{"compound": "Cd₃ZnS₂Te₂", "space_group": "No. 160", "system": "(0001) in-plane biaxial strain of +1%, no out-of-plane cell relaxation", "method": "TASK", "theoretical minimum direct band gap [eV]": 1.417}
{"compound": "C₄H₇BrINS₂", "space_group": "No. 9", "method": "SCAN", "theoretical minimum direct band gap [eV]": 2.683}
{"compound": "Ba₃MgTa₂Se₉", "space_group": "No. 164", "method": "mBJ", "theoretical minimum direct band gap [eV]": 0.665}
{"compound": "Mg2SnSiAs4", "space_group": "I-4", "system": "-2% biaxial strain in the (100) plane", "method": "GLLB-SC", "theoretical minimum direct band gap [eV]": 2.264}
{"compound": "TeO3", "space_group": "Ama2", "method": "MN12-SX", "theoretical minimum direct band gap [eV]": 3.074}
{"compound": "C₆H₁₂O₆Re₂S₂", "space_group": "No. 2", "method": "HSE", "theoretical minimum direct band gap [eV]": 3.289}
{"compound": "C₃₀H₁₂O₄", "space_group": "No. 2", "method": "non-SCC DFTB+LJ (tight binding)", "theoretical minimum direct band gap [eV]": 2.073, "experiment": "C30H12O4 (P-1): optical gap 2.2 eV (film, UV-vis absorption onset)"}
{"compound": "TlYbSe₂", "space_group": "No. 194", "method": "HSE", "remark": "4f levels left out", "theoretical minimum direct band gap [eV]": 2.765, "harmonic average of the effective mass of holes over crystal directions [m0]": 0.261}
{"compound": "Ge₆HfSe₈", "space_group": "No. 148", "method": "rev-vdW-DF2", "theoretical minimum direct band gap [eV]": 1.256}
{"compound": "Zn₃P₂O₈", "space_group": "No. 2", "method": "PBEsol+D3(BJ)", "theoretical minimum direct band gap [eV]": 3.617}
{"compound": "RbKGeF₆", "space_group": "No. 149", "method": "PBE0", "theoretical minimum direct band gap [eV]": 8.932}
{"compound": "Mg₂TiGeO₆", "space_group": "No. 12", "method": "HSE", "theoretical minimum direct band gap [eV]": 4.096}
{"compound": "ZrSi₅N₈", "space_group": "No. 216", "system": "in the unit cell of GeSi₅N₈", "method": "HSEsol", "theoretical minimum direct band gap [eV]": 5.105}
{"compound": "BaYLiSe₃", "space_group": "No. 11", "method": "HSE", "theoretical minimum direct band gap [eV]": 2.304}
{"compound": "InGaSTe", "space_group": "R3m", "method": "TM", "theoretical minimum direct band gap [eV]": 0.834}
{"compound": "MgHg₃Se₄", "space_group": "No. 12", "method": "r²SCAN", "theoretical minimum direct band gap [eV]": 0.860}
{"compound": "cubic thallium bromide", "space_group": "No. 221", "method": "evGW@r2SCAN", "theoretical minimum direct band gap [eV]": 3.788, "experiment": "smallest direct gap 3.05 eV (optical)"}
{"compound": "zirconium monogermanide", "space_group": "No. 216", "method": "LAK", "theoretical minimum direct band gap [eV]": 0.411}
{"compound": "In₂GaAs₃", "space_group": "No. 115", "method": "HSE", "theoretical minimum direct band gap [eV]": 0.496}
{"compound": "NaLiSn4Cl10", "space_group": "I422", "system": "at 4 GPa", "method": "WC", "theoretical minimum direct band gap [eV]": 2.594}
{"compound": "Sn₂GeSi₅", "space_group": "No. 38", "method": "rev-vdW-DF2", "theoretical minimum direct band gap [eV]": 0.169}
{"compound": "InAl5PSb5", "space_group": "P3m1", "method": "PBEsol0", "theoretical minimum direct band gap [eV]": 1.107}
{"compound": "CsSbH", "space_group": "No. 12", "method": "SCAN", "theoretical minimum direct band gap [eV]": 0.749}
{"compound": "SrPdO₃", "space_group": "No. 194", "system": "in the unit cell of SrNiO₃", "method": "r²SCAN", "theoretical minimum direct band gap [eV]": 1.383}
{"compound": "WSBr2I2", "space_group": "P1", "method": "MS-B86bl", "theoretical minimum direct band gap [eV]": 0.859}
{"compound": "α-carbon tetrafluoride", "system": "pressurized to 2 GPa", "method": "DD-r2SCANH", "theoretical minimum direct band gap [eV]": 17.40}
{"compound": "selenium dioxide", "space_group": "No. 135", "system": "uniaxial strain ∥ [100]: -2.4%", "method": "HSE06+D3(BJ)", "theoretical minimum direct band gap [eV]": 5.222, "optical transition energy (median) [eV]": 8.553}
{"compound": "GaAl₃BP₅", "space_group": "No. 160", "system": "under biaxial strain of +1% in the (101̄0) plane", "method": "HSE", "theoretical minimum direct band gap [eV]": 1.792}
{"compound": "GeBiSbTe₄", "space_group": "No. 11", "method": "GLLB-SC", "theoretical minimum direct band gap [eV]": 0.916, "experiment": "GeBiSbTe4 (trigonal, R-3m): band gap 0.2 eV"}
{"compound": "SiC₂N₄", "space_group": "No. 224", "system": "under biaxial strain of +3.6% in the (111) plane", "method": "HSE", "theoretical minimum direct band gap [eV]": 5.594, "optical transition energy (median) [eV]": 8.054, "average in-plane stress (tensile positive) [GPa]": 2.848}
{"compound": "Ga₅AsSb₄", "space_group": "No. 82", "method": "HSE", "theoretical minimum direct band gap [eV]": 0.797, "experiment": "GaAs0.2Sb0.8 (alloy, F-43m): band gap 0.68 eV (polycrystal, 300 K, optical)"}
{"compound": "AuNCO", "space_group": "No. 63", "system": "pressurized to 8 GPa", "method": "M06-SX", "theoretical minimum direct band gap [eV]": 1.949}